Computed values

Al₃C₃Hf in P6₃/mmc / DFT (r2SCAN) / formation energy per atom: -0.42 eV atom⁻¹
Th3PoO8 in Cm / DFT (r2SCAN) / density: 9.90 g cm⁻³ / energy above the lowest-energy combination of other phases: 23 meV/atom / atomization energy per atom: 6.96 eV atom⁻¹
La₆Mg₂P₃S₄ in R3̄m / r2SCAN+rVV10 / elastic shear modulus: 47 GPa / modulus of elasticity: 117 GPa
Ni₂O₇Y₂ in Fd3̄m, (110) facet, spin-restricted / DFT (r2SCAN) / γ_surf: 2.03 J/m2
γ′-V2O5 in Pnma / r2SCAN+U / density: 3.13 g cm⁻³ / energy above the lowest-energy combination of other phases: 19 meV/atom; vs expt.: V2O5 (shcherbinaite, Pmmn): density = 3.36 g/cm³ (synthetic)
β-B2O3 in Cmc21 / DFT (r2SCAN) / density: 3.10 g cm⁻³ / atomization energy per atom: 6.71 eV atom⁻¹; vs expt.: density = 3.11 g/cm³ (B2O3-II); B2O3 (phase not stated): cohesive energy = 748.81 kcal/mol (single crystal, 0 K)
AgHgZnInS4 in I-4 / DFT (r2SCAN) / density: 5.45 g cm⁻³ / energy above the lowest-energy combination of other phases: 24 meV/atom / atomization energy per atom: 2.95 eV atom⁻¹
ZnN2O2F4 in C2/m / HSE06+D3 / calculated E_gap: 3.27 eV
TlBiSe2 in R-3m / r2SCAN+rVV10 / calculated E_gap: 0.34 eV
V2SiAs in P-6m2 / DFT (r2SCAN) / total magnetic moment per atom: 0.00 μB per atom
In2TaW3O12 in Pn-3m / r2SCAN+rVV10 / formation energy per atom: -2.15 eV atom⁻¹
Be2SiAs2Te in I-4m2 / r2SCAN+rVV10 / incompressibility: 77 GPa
AuLa₃O₁₀PbPd₃ in Pm / DFT (r2SCAN) / density: 8.29 g cm⁻³ / energy above the lowest-energy combination of other phases: 32 meV/atom / atomization energy per atom: 5.22 eV atom⁻¹
Au₄Pd₄Sm in I4/mmm / DFT (r2SCAN) / line resistivity at 8 nm linewidth and 300 K (square cross-section, r2SCAN): 20.1 micro-ohm cm
NbRu₂Ti in Fm3̄m, (110) facet / DFT (r2SCAN) / WF: 4.46 eV
AsBiO₄ in I4₁/amd / DFT (r2SCAN) / incompressibility: 122 GPa
ScTi2W3C6 in R3m / DFT-PBEsol / total magnetic moment per atom: 0.00 μB per atom
MgTe₉ in C2 / DFT (r2SCAN) / density: 5.60 g cm⁻³ / energy above the lowest-energy combination of other phases: 41 meV/atom / atomization energy per atom: 2.39 eV atom⁻¹
SnYZn in P6₃/mmc, (101̄2) facet / DFT (r2SCAN) / WF: 4.14 eV
rocksalt AgI / hybrid DFT (HSE06) / calculated smallest valence-to-conduction band separation at the same k-point: 3.38 eV / calculated SOC-corrected band gap: 1.57 eV / density: 6.68 g cm⁻³ / energy above the lowest-energy combination of other phases: 90 meV/atom; vs expt.: AgI (P63mc): band gap = 2.8 eV; AgI (wurtzite, P63mc): band gap = 2.8 eV (300 K); AgI (α (hexagonal), P63mc): density = 5.683 g/cm³ (303 K)
Al₄O₁₂Si₃ in I4₁22 / DFT (r2SCAN) / calculated E_gap: 5.62 eV
Mg₂Os₄Si₅ in Ibam / DFT (r2SCAN) / volume per atom: 14.2 Å³ per atom
GaO₆Sb₃ in P2₁/c, (100) facet / r2SCAN+rVV10 / γ_surf: 0.45 J/m2
NbSeSi in P4/nmm / DFT (r2SCAN) / average interband ε2 from 800 to 2500 nm: 10.1 / ⟨σ_abs⟩/V over the 700–1350 nm band for a small sphere in H₂O: 6.5 μm² per μm³ / ⟨σ_abs⟩/V over the 400–700 nm band for a small sphere in H₂O: 10.6 μm² per μm³
AlHf₃N in Cmcm / the Boltzmann equation for a metal (on r2SCAN's electron-phonon coupling, with PBEsol's spin-orbit correction) / electronic mean free path ℓ at T = 300 K from r²SCAN, with any spin–orbit coupling correction included: 5.1 nm / resistivity due to electron-phonon scattering at 300 K: 31.60 micro-ohm cm / electrical resistivity of a square nanowire 8 nm wide at 300 K (r2SCAN, with any SOC correction): 20.0 micro-ohm cm / τ_Drude (300 K, r2SCAN, SOC-corrected where applicable): 10.6 fs / r2SCAN electrical resistivity anisotropy ratio (max/min, including any SOC correction): 8.94 / r2SCAN electron-phonon resistivity at 300 K in the lowest-resistivity direction, including any SOC correction: 15.20 micro-ohm cm
GeS₃Si in P2₁/c / r2SCAN+rVV10 / lattice thermal conductivity along the a axis at 300 K from the Boltzmann transport equation with r2SCAN: 1.21 W m-1 K-1 / κL along b at 300 K (r2SCAN, phonon BTE): 1.10 W m-1 K-1 / lattice contribution to the c-axis thermal conductivity at 300 K from Boltzmann transport theory at the r2SCAN level: 3.44 W m-1 K-1 / phonon mean free path at which the normalized cumulative κL reaches 0.5 (BTE with r2SCAN, T = 300 K): 34.8 nm / κL (avg., isotopically pure, 300 K, r2SCAN-BTE): 1.87 W m-1 K-1 / r2SCAN BTE 4ph share of heat-carrying phonon scattering at T = 300 K: 11.3 %
InMo₃Re₃Se₈ in R3 / r2SCAN+rVV10 / density: 8.39 g cm⁻³ / energy above the lowest-energy combination of other phases: 77 meV/atom / atomization energy per atom: 4.93 eV atom⁻¹
Sr21La6O26 in Fm-3m, (100) surface / DFT (r2SCAN) / γ_surf: 0.50 J/m2
InMnO₆Rb₆ in P2₁ / r2SCAN+U / incompressibility: 35 GPa
Ga₂Li in Cmmm / DFT (r2SCAN) / calculated E_gap: 0.00 eV
BiCs₃Te₃ in Pnma / r2SCAN+rVV10 / formation energy per atom: -0.96 eV atom⁻¹
SrI₂·6H₂O in P321 / r2SCAN+rVV10 / density: 2.83 g cm⁻³ / energy above the lowest-energy combination of other phases: -12 meV/atom / atomization energy per atom: 3.60 eV atom⁻¹; vs expt.: density = 2.7 g/cm³